Simulation summary

* ordered In0.75Ga0.25Se (space group P3m1, no. 156), biaxial ε_∥ = +2%, (10-10) plane: HSE06@PBE computed band gap 0.90 eV
* ordered K0.4Na0.6F (space group I4/mmm, no. 139): PET-MAD-S 1.6 (machine-learned potential) K_0 40 GPa
* Sn2GeTe3 (space group P-3m1), +1% biaxial strain in the (11-20) plane: GGA-PBEsol volume 29.6 A^3/atom
* In3Sn2 (space group Fmmm), +1.6% biaxial strain in the (001) plane: GGA-PBEsol volume 26.2 A^3/atom
* ordered AlSe0.5S0.5 (space group P-6m2, no. 187), at 1 gigapascals: r2SCAN+D3(BJ) volume 22.6 A^3/atom
* Mo2Co (space group Fm-3m, no. 225), at 3 gigapascals: PET-OMAD-S (machine-learned potential) volume 15.0 A^3/atom
* FePtNi6 (space group Pmm2, no. 25): SCAN total magnetic moment per atom 0.96 μB/atom
* Sn2Ge2SeS2Te (space group Pm, no. 6), +0.8% axial strain in the [001] direction: rev-vdW-DF2 longest Te bond length in the first coordination shell 2.923 Å, average strain perpendicular to the loading direction -0.148 %
* Pb2ZrTiO6 (space group R3m, no. 160), biaxial ε_∥ = +0.5%, (0001) plane: r²SCAN lattice strain Δd/d_0 of the (0001) planes -0.342 %
* TiReFeNi (space group P4mm, no. 99): LDA volume 12.3 A^3/atom
* La2PbSnS6 (space group P2_1/c, no. 14), -3.6% axial strain in the [100] direction: RPBE DOS near E_F (about ±0.4 eV) 0.208 states/eV per atom
* ZrSiC2 (space group P-6m2, no. 187): rev-vdW-DF2 lowest optical phonon frequency at Γ (imaginary shown as negative) -388.6 cm⁻¹
* Zn4SSe2Te (space group Aem2, no. 39): GGA-PBE m_h* (harmonic average over directions) 0.254 m_e, E − E(I-4 ordering) 1.124 meV atom⁻¹
* ordered Sc0.6Al0.4N (space group Immm, no. 71), +3% shear deformation between [100] and [001]: GGA-PBEsol m_h* (harmonic average over directions) 0.408 m_e, E(ε) − E(0) 3.261 meV atom⁻¹, shearing stress (τ) 3.462 GPa
* GeBiSbS4 (space group I-4m2, no. 119): PW91 formation energy -0.20 eV atom⁻¹
* In2AlNAs2 (space group Imm2, no. 44): PET-MAD-S 1.6 (machine-learned potential) formation energy -0.29 eV atom⁻¹
* YGaN2 (space group P4/mmm, no. 123): GGA-PBE elastic constant C44 100.8 GPa
* Ruddlesden-Popper Sr2ZrO4, biaxial ε_∥ = -1.5%, (001) plane: GLLB-SC (remark: doubtful) m_e* 0.62 m_e
* MgCd3Zn4O8 (space group Cm, no. 8): r²SCAN (remark: doubtful: it includes the strain energy of another functional's geometry) formation energy -1.59 eV atom⁻¹
* Pb2HfTaO6 (space group P4/mmm, no. 123): GGA-PBE volume 13.8 A^3/atom
* InGaS2 (space group P-3m1), on the lattice of InGaSe2: PET-OMAD-S+D3(BJ) (machine-learned potential) lowest optical phonon frequency at Γ (imaginary shown as negative) 15.89 cm⁻¹
* InB3N4 (space group P-43m, no. 215): GFN1-xTB (tight binding) K_0 249 GPa
* LaLuO3 (space group P3m1): WC m_e* 1.15 m_e
* HfTiS6, sheet: HSE computed band gap 1.50 eV
* NaTiNI (space group R3m, no. 160): PET-OMat-S (machine-learned potential) K_0 59 GPa
* Li2CuCl3 (space group P-3m1, no. 164): GGA-PBEsol volume 16.2 A^3/atom
* CsYOS (space group Pmm2, no. 25): GGA-PBE formation energy -2.05 eV atom⁻¹
* ZrGeSi2O8 (space group P2/m, no. 10), biaxial ε_∥ = -1%, (100) plane: GGA-PBE unit-cell edge length a 4.513 Å, lattice constant b 2.861 Å, lattice constant c 8.911 Å, mass density 5.023 g/cm³, mean nearest-neighbour distance 1.842 Å, minimum first-shell coordination distance d_min of Si 1.798 Å
* ThAs2 (space group P4/nmm): r2SCAN+SOC volume 24.2 A^3/atom [expt.: volume 23.86 Å³/atom (diffraction)]
* Sr3HfZr2O9 (space group P4/mmm, no. 123): SevenNet-0 (machine-learned potential) formation energy -3.28 eV atom⁻¹
* Ag3Bi3AuSb (space group Pmm2, no. 25): GGA-PBE DOS near E_F (about ±0.2 eV) 0.343 states/eV per atom
* MnZnNi4O8 (space group F-43m, no. 216): PBE+U unit-cell edge length a 8.365 Å